Within WC, Cu₂InAlSe₄ [I4̄] is found to have a mean atomic volume of 23 Å3/atom.
Cd₂HgZnTeSe₂S [Pm] was studied in SevenNet-l3i5 (machine-learned potential), where its mean atomic volume equals 29 Å3/atom.
Within DFT (r2SCAN), DyPtSi3 [I4mm] is found to have a mean atomic volume of 17 Å3/atom.
Hf₃TiIn [Imm2] was studied in MACE-MPA-0 (machine-learned potential), where its mean atomic volume equals 21 Å3/atom.
Ti₆IrSb [Pm3̄] was studied in PET-OMat-S (machine-learned potential), where its mean atomic volume equals 17 Å3/atom.
In experiments on unstrained MnGa2Se4 (I-4), the volume is 24.76 Å³/atom (diffraction). defect chalcopyrite manganese gallium selenide (under biaxial strain of -1.2% in the (001) plane) was studied in DFT (PBEsol), where its mean atomic volume equals 24 Å3/atom.
Ti₂Ir [I4/mmm] was studied in r²SCAN+SOC, where its mean atomic volume equals 15 Å3/atom.
BaYSb [P4/nmm] was studied in WC, where its mean atomic volume equals 35 Å3/atom.
Y₃AsS₂ [P3̄m1] was studied in rev-vdW-DF2, where its mean atomic volume equals 22 Å3/atom.
Within rSCAN, Cu₂AuZn₃ [P4/mmm] is found to have a mean atomic volume of 14 Å3/atom.
Ca2NI [P63/mmc] (+2% biaxial strain in the (10-10) plane) was studied in DFT (LDA), where its mean atomic volume equals 22 Å3/atom.
Within SOGGA, Be₄ZrTi [Immm] (under biaxial strain of -0.5% in the (001) plane) is found to have a mean atomic volume of 12 Å3/atom.
YTiB4 [Pmma] (2 + 2 superlattice) was studied in DFT (r2SCAN), where its mean atomic volume equals 10 Å3/atom.
Pb₄STe₃ [C2/m] was studied in r²SCAN+SOC, where its mean atomic volume equals 32 Å3/atom.
Within DFT (LDA), AlB₂ (aluminum diboride) [P6/mmm] is found to have a mean atomic volume of 8 Å3/atom.
Within DFT (r2SCAN), Sn₂CuIn [P4/mmm] is found to have a mean atomic volume of 23 Å3/atom.